Computed values

DFT (r2SCAN) predicts that a neutral Mo-on-Nb antisite defect in NbW6Mo (space group P4/mmm) (32-atom cell, from the pure elements) has a formation energy of 0.27 eV.
hybrid DFT (HSE06) gives the (010) surface of Cs2NH5 (space group Cm) (10.9 Å film) a distance between the top and bottom atomic planes of the slab of 10.56 Å and a smallest interatomic separation of 1.014 Å.
rev-vdW-DF2 predicts that H4AlInCl10 (space group P1) has a density of 2.236 g/cc, an average nearest-neighbor distance ⟨d_NN⟩ of 1.740 Å, a cell length a of 6.505 Å, a lattice constant b of 6.641 Å, a c-axis length of 9.617 Å and a mean Al–neighbor distance (4 nearest neighbors) of 2.173 Å.
HSEsol+SOC predicts that the (100) surface of PbO2 (space group Pnma) (4.1 Å film) has a calculated electronic band gap of 1.12 eV. Measurements on bulk PbO2 (β, P42/mnm) find an optical gap of 1.7 eV.
HISS predicts that CaCo2As2 (space group P4/nmm) has an electronic density of states near the Fermi level (within about 0.2 eV) of 0.363 states/eV per atom, a near-E_F spin polarization of -2.97 % and a largest atomic spin magnetic moment of 1.356 μ_B. In the lab, CaCo2As2 (I4/mmm) shows an ordered moment of 0.37 μB (for Co, 10 K, saturation magnetisation).
DFT (r2SCAN) predicts that In3GaBP2As3 (space group C2) has a reciprocal of the direction-averaged inverse hole effective mass of 0.137 m_e and a formation energy referenced to the Imm2 phases of In3Ga2P2As3 and In3B2P2As3 of -13.16 meV atom⁻¹.
HSE03 predicts that the (110) surface of ScZr4In5 (space group P4/mmm) (8.8 Å film) has a work function φ of 3.86 eV.
r2SCAN+rVV10 gives Zn substituting for Fe in FeF3 (space group I41/amd) (1 in 8) a substitutional energy of 2.25 eV.
DFT (r2SCAN) predicts that Mg4La2PtPd (space group Amm2) has a cell length a of 8.340 Å, a lattice constant b of 4.319 Å and a c-axis length of 10.48 Å.
hybrid DFT (HSE06) gives AgSbS2 (space group Pnma) a calculated minimum direct band gap of 1.969 eV and a reciprocal of the direction-averaged inverse hole effective mass of 1.437 m_e. In the lab, AgSbS2 (miargyrite, monoclinic, Cc) shows a band gap of 1.72 eV (powder, diffuse reflectance spectroscopy).
hybrid DFT (HSE06) predicts that ScAgTe2 (001) (space group P-421m) (9.1 Å film) has a surface formation energy of 0.28 J m⁻².
HSE12s predicts that a thin film exposing the (010) face of BeZnSe2 (about 8 Å thick ({110} on the underlying cubic axes)) has a calculated electronic band gap of 3.54 eV.
hybrid DFT (HSE06) predicts that a Ga substitutional on Si (site 1 of 8) in GeSi8C (space group R3m) (1 in 32) has a substitutional energy of 0.86 eV.
DFT (PBEsol) gives a neutral Co-on-Ru antisite defect (next to 3 Co and 9 Ru) in Ru3Co (space group P-6m2) (36-atom cell) an electronic density of states near the Fermi level (within about 0.4 eV) of 0.979 states/eV per atom, a near-E_F spin polarization of -4.36 %, a net spin magnetisation per cell of 11.22 μ_B and a largest atomic spin magnetic moment of 1.328 μ_B.
vdW-DF-C09 predicts that CaYPt2 (110) (space group P4/mmm) (12.2 Å film) (remark: doubtful: it includes the strain energy of another functional's geometry) has a surface formation energy of 1.36 J m⁻².
DFT (r2SCAN) gives a neutral Au-on-Ag antisite defect (next to 3 Ag, 6 Au and 3 In) in Au5Ag4In3 (space group Cm) (36-atom cell) an average outward breathing displacement of the defect's nearest neighbours of 0.006 Å and a largest displacement magnitude among host-lattice atoms of 0.075 Å.
DFT (r2SCAN) predicts that the (010) surface of Be2HgZnSe4 (space group Cm) (3.9 Å film) has an ionization potential (IP) of 6.33 eV.
DFT (PBEsol) gives a Cu substitutional on Zn in ilmenite-type ZnGeO3 (1 in 8) a net spin magnetisation per cell of 1 μ_B and a largest atomic spin magnetic moment of 0.629 μ_B.
SevenNet-0 (machine-learned potential) predicts that Tl5BiSe4 (space group C2/m) has a ΔE_f of -0.42 eV/atom.
DFT (r2SCAN) gives AgAu3Al4S2Te6 (space group P1) (remark: doubtful: it includes the strain energy of another functional's geometry) a formation energy referenced to the P1 phases of Ag2Al2STe3 and Au2Al2STe3 of 6.503 meV atom⁻¹.
HISS predicts that CdHgTe2 (110) (space group I-42d) (11.5 Å film) has an ionization potential (IP) of 5.73 eV.
r2SCAN+SOC gives a Pb substitutional on Ag in Ti2Ag (space group I4/mmm) (1 in 9) an electronic density of states near the Fermi level (within about 0.4 eV) of 0.818 states/eV per atom.
DFT (r2SCAN) predicts that the (11-20) surface of CoAg2Cu (space group R3m) (4.1 Å film) has an electronic density of states near the Fermi level (within about 0.2 eV) of 0.449 states/eV per atom, a near-E_F spin polarization of -27.81 % and a largest atomic spin magnetic moment of 2.137 μ_B.
DFT (r2SCAN) predicts that CuAuO2 (space group P63/mmc) has a cell volume per atom of 11.7 Å³ per atom.
HSE12s gives Au substituting for Cu (next to 6 Ag and 6 Cu) in Ag2Cu7 (space group R-3) (1 in 28) an electronic density of states near the Fermi level (within about 0.4 eV) of 0.224 states/eV per atom.
DFT (r2SCAN) predicts that Mn2FePdCo2 (space group P4mm) has a total magnetic moment per atom of 2.33 μB/atom.
AM05 gives Mg3Y3Rh2Zn (space group P31m) an electronic density of states near the Fermi level (within about 0.4 eV) of 0.658 states/eV per atom.
PBEsol+D3(BJ) predicts that an Ag substitutional on K in KCuBi2S4 (space group P21) (1 in 4) (remark: doubtful: it includes the strain energy of another functional's geometry) has a substitutional energy of 3.59 eV.
HISS gives a neutral Cu-on-In antisite defect (site 3 of 3) in Pd6CuIn5 (space group C2/m) (24-atom cell) an electronic density of states near the Fermi level (within about 0.4 eV) of 0.282 states/eV per atom.
rVV10 predicts that Tl3Al2GaSe4Te2 (space group Cm) has a ΔE_f of -0.34 eV/atom.
hybrid DFT (HSE06) gives the neutral Al vacancy (next to 2 As and 2 Sb) in Ga3Al2As3Sb2 (space group Imm2) (30-atom cell) a calculated largest E_g near the Fermi energy of 0.290 eV and a calculated HOMO-LUMO gap of 0.000 eV.
HISS predicts that BeHgS2 (010) (space group Pmn21) (7.6 Å film) has a calculated electronic band gap of 2.75 eV.